Computed values

We ran HSE on AuK$_{3}$O$_{2}$ (Pnnm) and found that its magnetic moment is 0.00 μB/atom.
When MnO$_{3}$Zn (R3c) is calculated with r2SCAN+U, the magnetic moment is 0.60 μB/atom.
When BiF$_{6}$Rb (P6$_{3}$/mmc) is calculated with HSE, the calculated least direct gap is 5.63 eV.
When CuFrNpTe$_{3}$ (Cmmm) is calculated with HSE, the calculated band gap is 1.03 eV.
We ran r²SCAN on AlKO$_{2}$ (P2$_{1}$2$_{1}$2$_{1}$) and found that its volume is 14.3 Å³/atom. In experiments on AlKO2 (Pbca), the volume is 14.35 Å³/atom (300 K, diffraction).
When Na$_{2}$S$_{4}$SiZn (I$\bar{4}$) is calculated with HSE, the calculated least direct gap is 4.43 eV.
We ran GGA-PBE on Fe$_{4}$O$_{11}$P$_{2}$ (C2) and found that its largest atomic moment is 3.48 μB, its magnetisation is 0.00 T and its lead of parallel spins over the best other order is -435 meV per magnetic atom.
When CsNa2TaSe4 (I-42m) is calculated with HSE, the calculated least direct gap is 2.90 eV.
When AuC$_{3}$N$_{3}$Ni (P2$_{1}$/m) is calculated with r²SCAN, the volume is 15.6 Å³/atom.
We ran r2SCAN+rVV10 on Cl$_{6}$KOs (C2/m) and found that its largest atomic moment is 1.55 μB, its magnetisation is 0.00 T and its lead of parallel spins over the best other order is -28 meV per magnetic atom.
We ran r2SCAN linear response on BaCrO$_{3}$ (I4/mcm) and found that its magnon bandwidth by linear response is 82 meV, its Curie-Weiss temperature by linear response is -152 K and its magnon speed by linear response is 32.4 km/s.
When F$_{4}$IRbSn$_{2}$ (Amm2) is calculated with HSE, the magnetic moment is 0.00 μB/atom.
We ran GGA-PBE on Ag$_{2}$KPS$_{4}$ (I$\bar{4}$2m) and found that its density is 3.66 g/cm³, its energy above competing phases is -23 meV/atom and its cohesive energy is 3.19 eV/atom.
When LiNaO (C2/m) is calculated with r²SCAN, the density is 2.31 g/cm³ and the cohesive energy is 3.41 eV/atom.
When Li5Co3N3 (P-62m) is calculated with r²SCAN, the magnetic moment is 0.00 μB/atom.
When O$_{6}$Sb$_{2}$W (P2$_{1}$/c) is calculated with GGA-PBE, the magnetic moment is 0.00 μB/atom.
When FeOCl·H$_{2}$O (P2$_{1}$) is calculated with GGA-PBE, the density is 2.11 g/cm³, the energy above competing phases is 17 meV/atom and the cohesive energy is 3.89 eV/atom.
When LuCrO3 (Pnma) (transition: Néel) is calculated with r2SCAN+U fit to orders, mean field, the mean-field Néel temperature by the fit to orders is 71 K.
When CsF$_{6}$P (R$\bar{3}$m) is calculated with r2SCAN0, the formation energy is -3.14 eV/atom. Experimentally, CsF6P (Fm-3m) has a formation enthalpy of -2379 kJ/mol (298 K).
When AgAs$_{2}$Ni$_{3}$Se$_{2}$ (P$\bar{3}$m1) (ISPIN = 1) is calculated with r²SCAN, the density is 7.57 g/cm³, the cohesive energy is 3.70 eV/atom and the states at Fermi level is 0.512 per eV per atom.
When BrPSr$_{2}$ (R$\bar{3}$m) is calculated with HSEsol, the calculated band gap is 2.16 eV.
We ran GGA-PBEsol on EuMg2NbN4 (Fmm2) and found that its calculated gap of the bands other than 4f, in the Hubbard-I limit is 2.2 eV.
When Na<sub>2</sub>CoOTe (Ima2, #46) is calculated with r²SCAN, the magnetic moment is 0.00 μB/atom.
When F$_{6}$ScTl$_{3}$ (R$\bar{3}$c) is calculated with r²SCAN, the magnetic moment is 0.00 μB/atom.
When Al$_{2}$B$_{4}$Ca$_{2}$O$_{11}$ (P$\bar{1}$) is calculated with DD-r2SCANH, the calculated band gap is 9.05 eV.
When K3Pd4F13 (I4/mmm) is calculated with r²SCAN, the largest atomic moment is 1.19 μB, the magnetisation is 0.00 T and the lead of parallel spins over the best other order is -362 meV per magnetic atom.
We ran r2SCAN+U on YFeO3 (P63/mmc) and found that its density is 5.07 g/cm³ and its energy above competing phases is 42 meV/atom. Experiment gives YFeO3 (perovskite, Pnma) a density of 5.667 g/cm³ (from unit-cell volume).
When AsS$_{4}$Tl$_{3}$ (I$\bar{4}$3m) is calculated with r2SCAN+rVV10, the magnetic moment is 0.00 μB/atom.
When Al$_{2}$CdS$_{3}$Se (Pc) is calculated with r²SCAN, the electronic permittivity by r2SCAN is 4.81.
When Eu$_{2}$GeS$_{4}$ (Ama2) is calculated with GGA-PBE, the magnetic moment is 2.00 μB/atom.
We ran r2SCAN+rVV10 on GaLi$_{3}$O$_{3}$ (Pm$\bar{3}$m) and found that its volume is 9.0 Å³/atom.
We ran r²SCAN on Cd$_{2}$Sr (Fd$\bar{3}$m) and found that its magnetic moment is 0.00 μB/atom.